wurtzite beryllium oxide [P6_3mc, No. 186], neutral O interstitial, Be-rich case, periodic cell with 36 atoms by DFT (LDA) (remark: doubtful: it includes the strain energy of another functional's geometry) => ΔE_f 9.29 eV
orthorhombic Al4 Ga1 P5 [Imm2, No. 44], (100) face, 3.9 Å slab by DFT (r2SCAN) => avg. NN distance r_NN 2.280 Å, z_max − z_min of the slab's atomic positions 2.287 Å, shortest interatomic distance d_min 2.274 Å
rhombohedral yttrium iodide [R-3, No. 148] by PBE+D3(BJ) => ε_s 7.5
Mo3 Se8 Ta1, free-standing 2D crystal by DFT (r2SCAN) => cell parameter a 3.369 Å, lattice constant b 11.66 Å, height difference Δz between the highest and lowest atoms 3.329 Å
orthorhombic Al2 N3 Ti1 [Pmmn, No. 59], (010) face, 4.1 Å slab by DFT-PBEsol => theoretical band gap 0.00 eV
Cd2MgZnS3Te [Pm], Tl substituting for Cd (next to 3 S and 1 Te), 1 in 8 by DFT-PBEsol (remark: doubtful: the moment doesn't fit the electron count, so bands are partly filled on this k-mesh) => theoretical width of the largest electronic gap close to E_F 0.450 eV, theoretical occupied-unoccupied gap 0.000 eV
BN, Si substituting for B in a sheet, under +1.6% of biaxial strain in its plane, 1 in 16 by MACE-MPA-0 (machine-learned potential) => ΔE_sub 2.15 eV
trigonal N3 Sc2 Y1 [P-3m1, No. 164], O-for-N substitution (next to 3 Sc and 3 Y), 1 of 12 replaced by DFT-PBEsol => density of electronic states g(E) within roughly 0.4 eV on either side of the Fermi level 0.086 states/eV per atom
orthorhombic S2 Se1 Zn3 [Imm2, No. 44], (010) face, 5.8 Å slab by optB88-vdW (remark: doubtful: it includes the strain energy of another functional's geometry) => surface formation energy 0.66 J/m²
Janus PtSSe [P3m1, No. 156], free-standing 2D crystal, 2L by DFT (LDA) (remark: doubtful) => ionization potential (IP) 5.91 eV
C54 titanium disilicide, (001) face, 8.5 Å slab by DFT (LDA) => work function φ 3.93 eV [measured: TiSi2 (Fddd): work function = 3.95 eV]
inverse spinel cadmium stannate [Imma, No. 74], neutral Cd vacancy defect (6-fold site), 28-atom host supercell by revPBE (remark: doubtful) => net magnetic moment of the simulation cell (spin only) 1.996 Bohr magnetons
Fe [Fm-3m] by EAM (force field) => cell volume per atom 12.2 Å³ per atom [measured: Fe (Im-3m): volume = 11.76 Å³/atom (298 K, diffraction)]
monoclinic GST [Cm, No. 8], (010) face, 9.0 Å slab by DFT-PBE (remark: doubtful) => work function φ 4.64 eV [measured: Ge2Sb2Te5 (metastable rock salt, Fm-3m): work function = 5.1 eV (film, (111) face, laser photoemission)]
zinc-blende scandium nitride, (110) face, 8.6 Å slab by DFT-PBE (remark: doubtful: it includes the strain energy of another functional's geometry) => surface formation energy 1.54 J/m²
rhombohedral Mo1 N3 Ta1 W1 [R3, No. 146], neutral Mo vacancy defect, 24-atom host supercell, chemical potentials taken from the elemental phases by DFT-PBEsol => ΔE_f -1.00 eV